[PBEsol] ZnMg2N2 in C2/m, (100) surface plane, 13.9 Å thick: ionization potential = 4.26 eV
[HSE06+D3] InAt3 in C2/m, sheet, 1-layer: ionization potential = 6.39 eV
[PBEsol] GeSe in Imm2, (100) surface plane, 11.3 Å thick: ionization potential = 5.09 eV [experimental value: GeSe (orthorhombic layered, Pnma): ionisation energy = 5.12 eV ((100) face, UPS)]
[MS-PBEl] TiTl2LiCl6 in P-3m1, (10-10) surface plane, 17.8 Å thick: ionization potential = 4.49 eV
[PBEsol] Ba7Sb4O in C2/m, (010) surface plane, 8.5 Å thick: ionization potential = 2.99 eV
[optPBE-vdW] TiS2 in P6_3mc, sheet, 3-layer stack: ionization potential = 6.02 eV
[PBEsol] TlAcSe2 in R-3m, (11-20) surface plane, 6.8 Å thick: ionization potential = 3.83 eV
[mBEEF] In2HfSiO7 in Cm, (010) surface, 13.2 Å film: ionization potential = 7.24 eV
[r2SCAN] MnInF3 in Ama2, (100) surface plane, 6.1 Å thick (remark: not the ground state): ionization potential = 5.27 eV
[optB88-vdW] CsMnInCl6 in P312, (11-20) surface, 9.8 Å film: ionization potential = 5.81 eV
[r2SCAN] AlYO3 in Pnma, (001) surface plane, 5.2 Å thick: ionization potential = 5.79 eV
[optPBE-vdW] MnRbO4 in Pnma, (001) surface plane, 7.6 Å thick: ionization potential = 7.65 eV
[r2SCAN] Cd3O2Cl2 in P2_1/c, (001) surface plane, 8.9 Å thick: ionization potential = 6.66 eV
[r2SCAN] BaAgBiS3 in P21/m, (010) surface, 8.2 Å film: ionization potential = 4.90 eV
[r2SCAN+D3(BJ)] ZrBrCl in R3m, sheet, 4 layers (remark: doubtful): ionization potential = 4.20 eV
[PBEsol] Cu2SiO3 in Cmc21, (110) surface, 4.7 Å film: ionization potential = 5.93 eV
[PBEsol] NaHClBr in Cm, (010) surface, 4.4 Å film: ionization potential = 7.28 eV
[r2SCAN] NbTlOF4 in C2, (100) surface plane, 9.3 Å thick: ionization potential = 8.29 eV
[PBEsol] In3Ga2PSb4 in R3m, (11-20) surface, 8.8 Å film: ionization potential = 4.71 eV
[r2SCAN+D3(BJ)] MgI2 in P3m1, sheet, 1 layer: ionization potential = 6.74 eV
[LDA] BiScSe3 in P2_1/m, (100) surface plane, 13.0 Å thick: ionization potential = 6.20 eV
[HSE06+D3] SnSe5 in C2/m, sheet, 4 layers: ionization potential = 6.06 eV
[HSE06] MnCoTe2 in P-4m2, sheet, 2 layers (remark: doubtful): ionization potential = 5.28 eV
[rev-vdW-DF2] ε-InSe in P-6m2, sheet, 2 layers: ionization potential = 5.82 eV
[r2SCAN] Mg2CdHgSe4 in P3m1, (11-20) surface, 8.6 Å film: ionization potential = 6.03 eV
[PBEsol] Cs2PdTe2 in Immm, (100) surface, 8.1 Å film: ionization potential = 2.66 eV
[r2SCAN-L] Ga8Te3Se5 in Cm, sheet, 1-layer (remark: doubtful): ionization potential = 5.66 eV
[PBEsol] SrS3 in P-42_1m, (100) surface plane, 6.7 Å thick: ionization potential = 5.47 eV
[r2SCAN] GaIn4As3Sb2 in R3m, (11-20) surface plane, 6.6 Å thick: ionization potential = 5.01 eV
[HSE06+D3] SrH2S2 in P-3m1, sheet, 2 layers: ionization potential = 5.98 eV
[TM] Sn2Pb3SeTe4 in Imm2, (100) surface plane, 8.9 Å thick: ionization potential = 4.43 eV
[r2SCAN+SOC] GaCsSe2 in C2/c, (001) surface plane, 11.3 Å thick: ionization potential = 5.25 eV